DFT results

At the PBEsol level, Ga4Al2N5Sb (P3m1) shows a formation energy of -0.5 eV/atom.
At the PET-OMat-S (machine-learned potential) level, Co2FeZn (P4/mmm, no. 123) shows a lowest optical phonon at the zone centre (negative if imaginary) of 91.93 cm⁻¹.
At the r²SCAN+rVV10+SOC level, Rb2AgInBr4 (P2/m, no. 10) (remark: doubtful) shows a hole mass (harmonic mean over directions) of 1.423 m_e.
At the r2SCAN level, Sc2Al2GeO8 (C2/m, no. 12) shows a calculated band gap of 4.2 eV.
At the PBEsol level, VMo (Pm-3m, no. 221) (superlattice, 1/1 stacking) (remark: doubtful: two programs disagree under PBEsol) shows an electron-phonon coupling constant λ of 0.304.
At the PBEsol level, RbKCaSnO4 (P2/m, no. 10) shows a static dielectric constant of 12.
According to r2SCAN, rock-salt CdS (Fm-3m, no. 225) has a volume of 20 Å³/atom. In the lab, CdS (F-43m) shows a volume of 24.81 Å³/atom (diffraction).
According to PBEsol, BaSrSnO4 (Cmcm, no. 63) has a volume of 15 Å³/atom.
According to MS0, CsAgI2 (P4/nmm, no. 129) has a formation energy of -1.0 eV/atom.
According to r2SCAN, Pb6SnS7 (R-3m, no. 166) (remark: doubtful) has a mean electron effective mass of 0.17 m_e.
At the r2SCAN level, RbVOBr3Cl (P1, no. 1) (remark: doubtful) shows a hole mass (harmonic mean over directions) of 2.453 m_e.
According to mBEEF, Co2NiAl (P4/mmm, no. 123) (-3% strain applied along the [110] axis) has a density of states within about 0.2 eV of the Fermi level of 0.481 states/eV per atom, a mean Fermi velocity of 3.090 10⁵ m/s, a spin polarisation near the Fermi level of -54.14 %, a largest spin moment on one atom of 1.593 μB, an energy relative to the unstrained cell of 12.75 meV/atom and a uniaxial stress, positive in tension of -12.55 GPa.
According to r2SCAN, BaCrNiAs2 (I-4m2, no. 119) (16 GPa) has a volume of 18 Å³/atom.
According to HSEsol, PdCo8 (I4/mmm, no. 139) (+2% biaxial strain parallel to (001)) has a calculated band gap of 0.0 eV.
According to PBEsol, Sr3FeCu2O6 (C2/m, no. 12) (constrained to the Ca3FeCu2O6 lattice) has a lowest optical phonon at the zone centre (negative if imaginary) of 104.4 cm⁻¹.
At the PBEsol level, Ag3GeS4 (I-42m) shows a volume of 22 Å³/atom.